Computed values

| crystal | symmetry | method | result | observed |
|---|---|---|---|---|
| C₃₂H₂₂F₁₀N₂O₆ | P-1 | r²SCAN+rVV10 | energy offset between the first and second valence bands 0.00 eV | - |
| Mn2MoGa | P4/mmm | r2SCAN | unscreened Drude plasma energy 3.79 eV; minimum principal-axis bare plasma energy ħω_p,min 3.69 eV; lowest bulk plasmon energy 15.68 eV; total solar absorptance of an opaque surface 47 %; light transmittance τv of a 10 nm layer 20 %; energy width ΔE of the hyperbolic window 0.00 eV | - |
| ReO3-type CaZrF₆ | - | r2SCAN | bandgap pressure coefficient αP 49.8 meV/GPa; calculated volume deformation potential of the band gap aV -3.04 eV; calculated V(∂Eg^dir/∂V) -3.04 eV; hydrostatic bulk modulus 61.1 GPa | bulk modulus 37 GPa (300 K) |
| BaLaIn | P4/nmm | r2SCAN | total magnetic moment per atom 0.00 Bohr magnetons per atom | - |
| Ba₃Ga₂Al₄ | P-6m2 | r2SCAN | g(EF) 0.47 per eV per atom | - |
| MnTiWO₆ | P-31c | r²SCAN+U | ab-plane hole mass 2.9 m0; hole eff. mass (c direction) 7.5 m0 | - |
| Zr₂Te₄O₁₁Cl₂ | P-1 | r²SCAN+rVV10 | compression modulus 40 GPa | - |
| AgScS₂ | R-3m | r2SCAN | ab-plane effective electron mass 1.1 m0; electron mass parallel to the c-axis 5.7 m0 | - |
| C₁₀H₈Cl₂MnN₂ | Pban | r²SCAN+rVV10 shifted to the HSE06 gap | na(589 nm) 2.01; refractive index nb at 589 nm 1.90; refractive index n in the crystallographic c direction at λ = 589 nm 1.64 | - |
| C₁₁H₁₀ClNO₃ | P2₁ | r²SCAN+rVV10 shifted to the HSE06 gap | long-wavelength refractive index 1.83; electronic dielectric constant 3.35; index of refraction at 589 nm 1.92; long-wavelength birefringence 0.507; birefringence at 589 nm 0.656; threshold energy for direct absorption of 1 per micrometer 3.68 eV | - |
| Sc₂CBi | R-3m | r2SCAN | compression modulus 96 GPa | - |
| GeSeS | P2₁/c | r²SCAN+rVV10 | modulus of elasticity in shear 10.3 GPa; modulus of elasticity 25.9 GPa; Poisson's ratio ν 0.25; density ρ 3.95 g/cm^3; hydrostatic bulk modulus 16.1 GPa; universal elastic anisotropy index 4.4 | GeSeS (α): density 4 g/cm³ |
| MgHgO2 | C2/c | r2SCAN | magnitude of the O quadrupole coupling constant 8.00 MHz; maximum oxygen nuclear quadrupole resonance (NQR) frequency 2.40 MHz | - |
| Zr₂GaP | P2₁/m | r2SCAN | absorption cross section per unit volume of a small sphere in water from 400 to 700 nm 15 μm²/μm³; absorption cross section per unit volume of a small sphere in water from 700 to 1350 nm 5.2 μm²/μm³ | - |
| NaH₂AsO₄·H₂O | P2₁2₁2₁ | HSE06 | calculated Eg (direct) 6.17 eV; calculated SOC-corrected band gap 6.13 eV | - |
| TaW₇ | P4/mmm | r2SCAN | average Ta Bader charge 0.81 e; average W Bader charge -0.12 e | - |